According to DFT (r2SCAN), Cu₂MoZr₃ (P4/mmm, tetragonal) has a formation energy of -0.1 eV per atom.
According to CHGNet 0.3.0 (machine-learned potential), CdPb₄STe₄ (R3̄m, rhombohedral) (at 2 GPa) (remark: without LO-TO splitting) has a highest zone-center phonon of 140 cm⁻¹.
At the MACE-MPA-0 (machine-learned potential) level, In₂MnCr₃ (P4mm, tetragonal) shows a volume of 16 Å³ per atom.
According to DFT (PBEsol), rock-salt tin selenide has a lattice constant a of 5.940 Å, a density of 6.264 g/cm³, a mean distance to the nearest neighbour of 2.970 Å, a shortest distance from Se to its first shell of neighbours of 2.970 Å and a longest distance from Se to its first shell of neighbours of 2.970 Å. When it is measured, a = 5.99 Å (NaCl type, 298 K). When SnSe (orthorhombic, Pnma) is measured, the density is 6.19 g/cm³.
At the PET-OMat-S (machine-learned potential) level, Ti2V2CN3 (Imm2) shows a formation energy of -1.2 eV per atom.
According to LDA (VWN), NbW (Fd3̄m, cubic) has a density of states within about 0.2 eV of the Fermi level of 0.669 states/eV per atom and a mean Fermi velocity of 7.116 10⁵ m/s.
According to BEEF-vdW, N (P63/mmc) (+4.5% uniaxial strain along [11-20]) has a lowest optical phonon at the zone centre (negative if imaginary) of -54.46 cm⁻¹.
According to SevenNet-0 (machine-learned potential), Ca3Bi2 (P-3m1) has a lowest optical phonon at the zone centre (negative if imaginary) of 50.01 cm⁻¹.
At the DFT (LDA) level, LiMgHgAs (F-43m) shows a formation energy of -0.4 eV per atom.
At the hybrid DFT (HSE06) level, InRhIrTi (I4̄m2, tetragonal) (-0.5% biaxial strain in the (001) plane) shows a volume of 15 Å³ per atom.
According to GFN1-xTB (tight binding), zirconium diselenide (R3̄m, rhombohedral) (at 3 GPa) (remark: doubtful: it relaxed to a cell whose proportions differ from the given one's by over 8%) has a volume of 23 Å³ per atom.
According to hybrid DFT (HSE06), FeReB₂ (Amm2, orthorhombic) (remark: doubtful) has a lowest optical phonon at the zone centre (negative if imaginary) of 198.6 cm⁻¹.
At the r2SCAN+D3(BJ) level, beta-arsenic telluride (R3̄m, rhombohedral) (-1.5% uniaxial strain along [0001]) (remark: without LO-TO splitting) shows a highest zone-center phonon of 205 cm⁻¹. Experimentally, unstrained As2Te3 (R-3m) has a highest zone-centre phonon of 198.3 cm⁻¹ (powder, 295 K, Raman scattering).
At the r2SCAN+D3(BJ) level, ZnMg₃O₄ (Pmmm, orthorhombic) (-1.2% biaxial strain in the (001) plane) shows a computed smallest direct gap of 4.419 eV.
At the revTPSS level, Ca10MgCd (I4/mmm) shows a density of states within about 0.4 eV of the Fermi level of 1.027 states/eV per atom.
According to hybrid DFT (HSE06), Pt₃IrCa₂ (R3̄m, rhombohedral) has a density of states within about 0.2 eV of the Fermi level of 0.292 states/eV per atom, a shear modulus (Hill average) of 76.99 GPa, a Young's modulus (Hill average) of 198.1 GPa, an elastic constant C11 of 260.2 GPa, an elastic constant C12 of 104.9 GPa and an elastic constant C13 of 92.39 GPa.